We ran EAM (force field) on Cu7Ag3 in P4/mmm (remark: doubtful: it relaxed to a cell whose proportions differ from the given one's by over 8%) and found that its volume is 14 Å³/atom. We ran MS-PBEl on Ag(Cu) in AlCu2PtSc4 in R-3m (1 in 8) and found that its density of states within about 0.4 eV of the Fermi level is 0.612 states/eV per atom. When the (100) surface of Mg3Pt7 in C2/m (13.9 Å film) is calculated with SevenNet-0 (machine-learned potential), the surface energy is 1.3 J/m2. When Rh(Ga)^{0} in GaPdRh in I4mm (27-atom cell, from the pure elements) is calculated with HSE06 (remark: doubtful: it includes the strain energy of another functional's geometry), the defect formation energy is 2.6 eV. We ran HSEsol on Nb2Cu4K2TeSe7 in P1 (middle pair) and found that its calculated widest gap near the Fermi level is 2.207 eV and its calculated gap between filled and empty levels is 2.207 eV. When UAsS in P4/nmm is calculated with PBEsol, the energy of formation is -1.1 eV/atom. We ran HSE03 on a (10-10)-oriented film of Pt2CoO6 (about 13 Å thick (on the ordered crystal's own axes)) and found that its largest spin moment on one atom is 3.090 μB. We ran PET-OMat-S (machine-learned potential) on the orthorhombic KCNS (010) surface (6.6 Å film) and found that its surface energy is 0.1 J/m2. We ran BLYP+D3(BJ) on Se(Sn)^{0} (site 2 of 4) in Sn4GeS4Se6 in P3m1 (45-atom cell, from the pure elements) (remark: doubtful: it includes the strain energy of another functional's geometry) and found that its defect formation energy is 1.5 eV. We ran AM05 on Mg(Zn)^{0} (site 2 of 3) in Zn3HgMgTe5 in Cm (30-atom cell) and found that its calculated widest gap near the Fermi level is 0.536 eV and its calculated gap between filled and empty levels is 0.536 eV. We ran r2SCAN+rVV10 on the (11-20) surface of ZrNbAlC in P-6m2 (4.8 Å film) and found that its surface energy is 2.5 J/m2. When the (101) surface of Rb2TcCl2Br4 in I4/mmm (17.5 Å film) is calculated with TASK, the density of states within about 0.2 eV of the Fermi level is 1.522 states/eV per atom. We ran GAM on RuCaSr2O6 in P21/c and found that its density of states within about 0.4 eV of the Fermi level is 0.350 states/eV per atom, its spin polarisation near the Fermi level is 91.58 % and its largest spin moment on one atom is 1.405 μB. When K2HN3C3O3 in Cmcm is calculated with PBE0, the calculated widest gap near the Fermi level is 6.731 eV and the calculated gap between filled and empty levels is 6.731 eV. Measurements on it find an optical gap of 4.94 eV (UV absorption cut-off edge). We ran PBEsol on a neutral Gd vacancy in GdSnO in P4/nmm (24-atom cell, from the pure elements) and found that its defect formation energy is 6.2 eV. We ran WC on the lead polonide (001) surface in Fm-3m (6.6 Å film) and found that its calculated band gap is 0.9 eV.